[rev-vdW-DF2] monoclinic C2H3AgClN [P2_1/m, no. 11]: V/N = 13.5 Å³/atom
[r2SCAN] cubic Pb3Y [Pm-3m, no. 221]: V/N = 28.7 Å³/atom; vs lab value: volume 28.05 Å³/atom (diffraction)
[PBEsol] monoclinic Cd2O5U [C2/c, no. 15], +3% equibiaxial strain in (001): V/N = 14.6 Å³/atom
[r2SCAN] B2 AlNi [Pm-3m, no. 221]: V/N = 11.7 Å³/atom; vs lab value: volume 11.96 Å³/atom (diffraction)
[PET-OMAD-S (machine-learned potential)] orthorhombic CGe3Si [Ima2, no. 46]: V/N = 17.5 Å³/atom
[r2SCAN+rVV10] Ni2BrCl3 [P-1], P-1 order with 43% unlike pairs: V/N = 21.1 Å³/atom
[PET-OMat-S (machine-learned potential)] pyrite-type GeO2: V/N = 9.0 Å³/atom; vs lab value: GeO2 (P42/mnm): volume 9.21 Å³/atom (diffraction)
[HSE06] tetragonal perovskite O3SrZr, pressure: 3 GPa: V/N = 13.6 Å³/atom; vs lab value: O3SrZr (Pnma) at ambient pressure: volume 13.79 Å³/atom (diffraction)
[r2SCAN] orthorhombic PbSe3SnZn [Imm2, no. 44]: V/N = 25.5 Å³/atom
[r2SCAN] LiCoC4O4 [P-43m], at 6 GPa: V/N = 15.2 Å³/atom
[PBEsol] orthorhombic NiPtRu2Si4 [Amm2, no. 38]: V/N = 12.9 Å³/atom
[r2SCAN] tetragonal AlInPt [P4/nmm, no. 129], uniaxial strain ε = +0.75% along [100]: V/N = 19.5 Å³/atom
[PBEsol] orthorhombic Cd3Hg2S5 [Imm2, no. 44], -0.75% equibiaxial strain in (001): V/N = 25.0 Å³/atom
[HSE06] orthorhombic CoHf2Zr [Cmc2_1, no. 36], uniaxial strain ε = -2.4% along [100]: V/N = 19.3 Å³/atom
[r2SCAN+D3(BJ)] monoclinic C5H4F2OS2 [C2/c, no. 15], +1.5% equibiaxial strain in (100): V/N = 13.1 Å³/atom
[HSE06] Hf2PdC [Cmcm]: V/N = 15.5 Å³/atom
[r2SCAN] monoclinic LuS2Sc5Se3Si [Cm, no. 8]: V/N = 20.0 Å³/atom
[PET-OMat-S (machine-learned potential)] orthorhombic Bi2O2S [Pnnm, no. 58]: V/N = 18.4 Å³/atom
[PBEsol] HfGe2 [P6/mmm]: V/N = 18.4 Å³/atom; vs lab value: HfGe2 (Cmcm): volume 18.03 Å³/atom (diffraction)
[r2SCAN] ThSi2-type Si2Y: V/N = 19.2 Å³/atom; vs lab value: Si2Y (P6/mmm): volume 17.53 Å³/atom (diffraction)
[SevenNet-l3i5 (machine-learned potential)] orthorhombic Ag3Ba2Sn3SrY3 [Imm2, no. 44]: V/N = 29.8 Å³/atom
[MACE-MPA-0 (machine-learned potential)] triclinic BiLaNa2S4 [P-1, no. 2], uniaxial strain ε = -2% along [001]: V/N = 25.1 Å³/atom
[LDA] rhombohedral Ba2O6SbTl [R-3, no. 148]: V/N = 14.7 Å³/atom
[mBEEF] α-Ti: V/N = 17.1 Å³/atom; vs lab value: volume 17.66 Å³/atom (diffraction)
[HSE06] trigonal Al2GeLa2Pb3 [P3m1, no. 156], uniaxial strain ε = +1.6% along [11-20]: V/N = 28.5 Å³/atom
[r2SCAN] ZrRh8 [I4/mmm] (remark: doubtful): V/N = 14.5 Å³/atom
[MACE-MPA-0 (machine-learned potential)] tetragonal CoCr8 [I4/mmm, no. 139]: V/N = 11.7 Å³/atom
[r2SCAN] tetragonal Cd2S3SeZn2 [P4/mmm, no. 123]: V/N = 19.1 Å³/atom
[CHGNet 0.3.0 (machine-learned potential)] AlAuB4 [P6/mmm], at 6 GPa: V/N = 9.5 Å³/atom
[r2SCAN] Rb2CdGeSe4 [I-4]: V/N = 32.5 Å³/atom
[PET-OMat-S (machine-learned potential)] tetragonal Ge2La2N2PdPt [P-4m2, no. 115], uniaxial strain ε = -0.8% along [110]: V/N = 17.8 Å³/atom
[r2SCAN] Zr2PtNi [P21/m]: V/N = 17.9 Å³/atom